Computed values

hexagonal GaCr2Ti2C3 [P6_3/mmc] / DFT-r2SCAN / modulus of rigidity (G): 123 GPa / modulus of elasticity: 302 GPa
tetragonal ZnAuTi2Sb3 [P4/mbm] / r²SCAN+rVV10 / ρ_calc: 8.67 g/cm3 / energy relative to competing phases: 136 meV per atom / crystal binding energy relative to isolated atoms: 3.68 eV per atom / DOS at E_F: 0.32 per eV per atom
hexagonal BeLa2GeSiB [P6_3mc] / DFT-PBEsol / bulk elastic modulus: 99 GPa
CuFe2Cl6 [Cc] / r²SCAN+U+rVV10 / modulus of rigidity (G): 7 GPa / modulus of elasticity: 18 GPa
HfMnZn2 [P-6m2] / DFT-r2SCAN / formation energy from the elements: -0.23 eV per atom
monoclinic ZrAl4Mg2SiN8 [Pm] / DFT-HSE06 / calculated band gap in the presence of spin-orbit coupling: 3.05 eV
monoclinic magnesium metasilicate [C2/m] / DFT-r2SCAN / ε_∞ (r2SCAN): 2.81; vs experiment: MgSiO3 (Pbca): electronic permittivity = 2.76 (along a, 60 K, polarised infrared reflectance)
tetragonal In2PdSe4 [P4/mcc] / r²SCAN+rVV10 / magnetic moment: 0.00 μ_B/atom
HfTiMn4 [R3m] / DFT-r2SCAN / max. atomic moment: 2.85 μ_B / magnetisation μ_0M: 0.52 T / abs((N_↑ − N_↓)/(N_↑ + N_↓)) at E_F: 39 %
monoclinic B14Se5(0 0 1) [P2_1/m] / r²SCAN+rVV10 / γ_surf: 0.84 J m-2
rhombohedral AlP3F18 [R32] / r²SCAN+rVV10 / modulus of rigidity (G): 6 GPa / modulus of elasticity: 16 GPa
CuIn2O4 [Imma] / r²SCAN+U / bulk elastic modulus: 146 GPa
alpha-iron / DFT-r2SCAN / modulus of rigidity (G): 66 GPa / modulus of elasticity: 177 GPa; vs experiment: shear modulus = 82 GPa (α bcc), Young's modulus = 211 GPa (electrolytic iron)
tetragonal CuLa2SrO5 [P4/mbm] / DFT-r2SCAN (remark: the magnetic order is undecided) / magnetic moment: 0.00 μ_B/atom
monoclinic VNb2Mg2O8 [C2/c] / derived from the RPA on the spins' coupling (on r²SCAN+U's orbitals) / energy gain of the best antiparallel spin arrangement over parallel alignment in the random phase approximation: 46 meV per magnetic atom
orthorhombic Ti2Hf5B2 [Cmmm] / DFT-r2SCAN / formation energy from the elements: -0.32 eV per atom
ScGa2N3 [Imm2] / DFT-r2SCAN / formation energy from the elements: -0.90 eV per atom
tetragonal CoLaC [P4_2/mmc] / PBEsol with the coupling to phonons / linear specific heat coefficient: 5.93 mJ/(mol K²)
triclinic IrHfAg2O5 [P1] / DFT-r2SCAN / ρ_calc: 9.54 g/cm3 / energy relative to competing phases: 51 meV per atom / crystal binding energy relative to isolated atoms: 5.30 eV per atom / DOS at E_F: 0.14 per eV per atom
tetragonal RhPd7Se8 [P-4] / DFT-r2SCAN / modulus of rigidity (G): 24 GPa / modulus of elasticity: 66 GPa
Fe3ScO6 [Cm] / r²SCAN+U / formation energy from the elements: -2.21 eV per atom
tetragonal Cu5Mn2Ba2Ge2As2 [I4/mmm] / DFT-r2SCAN / ρ_calc: 6.17 g/cm3 / energy relative to competing phases: 111 meV per atom / crystal binding energy relative to isolated atoms: 3.76 eV per atom / DOS at E_F: 0.23 per eV per atom
monoclinic VTa2N5 [P2_1/m] / DFT-r2SCAN / formation energy from the elements: -1.08 eV per atom
rhombohedral SnBi2Se4 [R-3m] / r²SCAN+rVV10 / calculated band gap: 0.57 eV